tetragonal CaF2 (P42/mnm, tetragonal), at 2.5 GPa by GW (G₀W₀@PBE) -> theoretical lowest direct bandgap 10.67 eV; vs experimental value: CaF2 (Fm-3m) at ambient pressure: smallest direct gap 12.1 eV (far-UV reflectance)
Rb3Ge3Br2ClI6 (Cm), +1.5% biaxial strain in the (001) plane, other dimensions held by GGA-PBE -> theoretical lowest direct bandgap 0.476 eV
SnO, sheet, +2% uniaxial strain in its plane, at right angles to a shortest lattice vector by HSE06@PBE -> theoretical lowest direct bandgap 3.547 eV
wurtzite GaN (P63mc, hexagonal), +0.5% biaxial strain parallel to (0001) by HSE06@PBE -> theoretical lowest direct bandgap 3.169 eV; vs experimental value: unstrained GaN (hexagonal, P63mc): band gap 3.45 eV
monoclinic ordered Zr0.25Ti0.75O2 (P2/m, monoclinic) by GGA-PBEsol -> theoretical lowest direct bandgap 1.903 eV
orthorhombic PbZrO3 (Amm2, orthorhombic), +2% biaxial strain in (001), no Poisson relaxation by GGA-PBE -> theoretical lowest direct bandgap 2.918 eV
monoclinic Cd2Al3InSe8 (C2, monoclinic) by HSE06@PBE -> theoretical lowest direct bandgap 2.566 eV
wurtzite AlP (P63mc), +2.25% shear strain between [11-20] and [0001] by HSE06 -> theoretical lowest direct bandgap 3.243 eV; vs experimental value: unstrained AlP (zincblende, F-43m): smallest direct gap 3.62 eV (300 K, excitonic gap, photoluminescence)
tetragonal Na2Ca2AsSb (P4mm, tetragonal) by rSCAN -> theoretical lowest direct bandgap 1.525 eV
CaSrHf2O6 (Amm2) by PBE0@PBE -> theoretical lowest direct bandgap 6.798 eV
cubic perovskite NaTaO3, +4.5% shear, axes [110] and [001] by r2SCAN+SOC -> theoretical lowest direct bandgap 3.221 eV; vs experimental value: unstrained NaTaO3 (perovskite, Pnma): band gap 3.96 eV
hexagonal ordered Sn0.5Si0.5O2 (P63mc, hexagonal) by LDA -> theoretical lowest direct bandgap 2.962 eV
monoclinic BiSbSTe2 (Cm, monoclinic), -1.6% biaxial strain parallel to (100) by PBE+D3(BJ) -> theoretical lowest direct bandgap 0.344 eV
rhombohedral Ge9Si5 (R3m, rhombohedral), -0.8% biaxial strain parallel to (0001) by GFN1-xTB (tight binding) (remark: doubtful: the gap is so narrow that the bands may be crossed or inverted) -> theoretical lowest direct bandgap 0.782 eV
rhombohedral NaYAsBr (R3m, rhombohedral), at 8 GPa by PBEsol0 -> theoretical lowest direct bandgap 3.100 eV
trigonal PbAl2HfO6 (P-3m1, trigonal) by GGA-PBE -> theoretical lowest direct bandgap 1.754 eV
tetragonal TaNbO5 (I4mm, tetragonal) by B3LYP -> theoretical lowest direct bandgap 3.037 eV
trigonal ordered Cd0.5Zn0.5O (P3m1, trigonal), +1.5% biaxial strain parallel to (0001) by HSEsol -> theoretical lowest direct bandgap 1.350 eV
4H-SiC by HSE06@PBE -> theoretical lowest direct bandgap 4.415 eV; vs experimental value: SiC (cubic, F-43m): smallest direct gap 6.0 eV (300 K)
Al3P2As (P3m1), -3.6% uniaxial strain along [0001] by HSE06@PBE -> theoretical lowest direct bandgap 2.860 eV
cubic TlPbBr3 (Pm-3m, cubic) by WC -> theoretical lowest direct bandgap 1.379 eV
rhombohedral MgZnHf2O6 (R3, rhombohedral), using the MgZnGe2O6 cell parameters by HSE06@PBE -> theoretical lowest direct bandgap 6.656 eV
monoclinic InAlGa2N3P (Pm, monoclinic), -1% biaxial strain parallel to (001) by HSEsol -> theoretical lowest direct bandgap 0.539 eV
trigonal Sn3SSe5 (P3m1, trigonal), +2% biaxial strain parallel to (0001) by LDA -> theoretical lowest direct bandgap 0.249 eV; vs experimental value: unstrained Sn3SSe5 (alloy, P-3m1): optical gap 1.41 eV (300 K, piezoreflectance)